| formula | space group | case | functional | remark | theoretical lowest direct band-gap energy E_dir [eV] | experiment |
|---|---|---|---|---|---|---|
| MgCd2S2Se | Imm2 | (100) surface, 10.4 Å film | DFT-HSE06 | - | 2.862 | - |
| I2 S2 Zr1 | C2/m | 2D slab, 1 monolayer | HSE06+D3 | - | 2.424 | - |
| Br1 Cl2 Rb1 Sr1 | P4/mbm | (101)-oriented surface, 4.7 Å thick film | GW (G0W0@r2SCAN) | - | 7.842 | - |
| Cs2GeF2Cl4 | I4/mmm | (100) surface, 10.5 Å film | HSEsol+SOC | - | 4.573 | - |
| Ag2 As2 Ca1 Sr1 | P3̄m1 | (112̄0)-oriented surface, 4.5 Å thick film | HISS | - | 1.009 | - |
| Sc₂S₃ (scandium sesquisulfide) | Fddd | (001)-oriented surface, 5.5 Å thick film | DFT (LDA) | - | 1.514 | bulk Sc2S3 (Fddd): band gap 2.8 eV |
| Au1 Ba1 Bi1 Se3 | P2₁/m | (010)-oriented surface, 8.5 Å thick film | WC | doubtful: the cells may differ in a second way, such as a distortion that only some of them made, so their differences needn't come from the stated change | 1.286 | - |
| Ca1 Cl6 Cs1 Sb1 | P312 | (112̄0)-oriented surface, 14.0 Å thick film | HSE12 | - | 4.556 | - |
| Cu1 K1 Se1 | P6₃/mmc | (112̄0)-oriented surface, 4.1 Å thick film | HSE12s | - | 2.732 | - |
| Bi2 Sb4 Se4 Te5 | Cm | 2D slab, 2 ML | r2SCAN+D3(BJ) | - | 0.369 | - |
| Br6 Li2 Th1 | P3̄1m | - | HSE06+D3(BJ) | - | 5.461 | - |
| La1 P1 Te1 | - | (010) surface slab, thickness: approx. 8 Å, indexing: ordered cell | DFT-HSE06 | - | 0.405 | - |
| O6 Sb1 Sr2 Y1 | R3̄ | (112̄0)-oriented surface, 8.8 Å thick film | HISS | - | 4.700 | - |
| NaAlF₄ (sodium aluminum tetrafluoride) | Cmcm | (110)-oriented surface, 10.6 Å thick film | DFT-HSE06 | - | 8.372 | - |
| In1 Sb1 Sn2 Te5 | Cmc2₁ | 2D slab, 1 monolayer | HSE12s | - | 1.271 | - |
| CaNb2O6 | C2/m | (010) surface, 5.7 Å film | r2SCAN+D3(BJ)-ATM | - | 3.882 | - |
| Cd1 Rb1 Se2 Tl1 | C2/m | (010)-oriented surface, 4.4 Å thick film | HISS | - | 2.948 | - |
| Cd1 Mg1 Te3 Zn1 | - | (010) surface slab, thickness ≈ 9 Å, indices referred to the ordered cell, S substituted for the outermost Te | DFT-HSE06 | - | 2.323 | - |
| MgCd3Se3Te | P3m1 | (11-20) surface, 10.9 Å film | DFT-HSE06 | - | 2.159 | - |
| Cl2 Li1 | P1̄ | - | DFT-HSE06 | - | 4.199 | - |
| Ac1 O1 P1 Zn1 | P4/nmm | (100)-oriented surface, 10.2 Å thick film | DFT-HSE06 | - | 1.810 | - |
| I2 Pb3 S2 | C2/m | (001)-oriented surface, 16.2 Å thick film | HISS+SOC | - | 1.874 | - |
| As2 Ca2 Cd1 | Cmc2₁ | (010)-oriented surface, 16.2 Å thick film | DFT (LDA) | - | 0.618 | bulk As2 Ca2 Cd1 (Cmc21): band gap 1.0 eV (UV/vis absorption) |
| CsAsH | C2/m | - | HSEsol | - | 1.449 | - |